First-principles data

At the an optimally tuned hybrid with spin-orbit coupling level, PbFCl-type YSF shows a calculated E_gap of 2.8 eV.
According to DFT-HSE06, CdGa2O4 (space group Pnma, No. 62) has a calculated E_gap of 3.2 eV. As measured, CdGa2O4 (Fd-3m) has a band gap of 3.5 eV (powder, diffuse reflectance).
According to DFT-HSE06, beta-GaO(OH) has a calculated E_gap of 5.2 eV. Experiment gives GaO(OH) (α, Pnma) an optical gap of 5.27 eV (direct allowed transition, sol-gel dip-coated film on quartz, UV-VIS absorption).
At the DFT-r2SCAN level, KBa3N (space group P63/mmc) shows a calculated E_gap of 0.0 eV.
According to DFT-HSE06, CdGa4As4S (space group R3m) has a calculated E_gap of 1.3 eV.
At the DFT-HSE06 level, MgZnS2 (space group I-42d) shows a calculated E_gap of 3.9 eV.
At the DFT-PBEsol level, HfSn (space group P2_13, No. 198) shows a calculated E_gap of 0.0 eV.
At the DFT-HSE06 level, In3GaN4 (space group Cm) shows a calculated E_gap of 1.0 eV.
According to DFT-r2SCAN, LaNi2Al5 (space group Immm, No. 71) has a calculated E_gap of 0.0 eV.
According to DFT-HSE06, chalcopyrite CdSnP2 (space group I-42d, No. 122) has a calculated E_gap of 1.1 eV. In the lab, it shows a band gap of 1.16 eV (chalcopyrite, 300 K, direct, undoped).
According to r²SCAN+rVV10, Zn2AsI (space group I-42d) has a calculated E_gap of 1.8 eV.
According to DFT-HSE06, alpha-quartz-type GaAsO4 (space group P3121) has a calculated E_gap of 5.4 eV.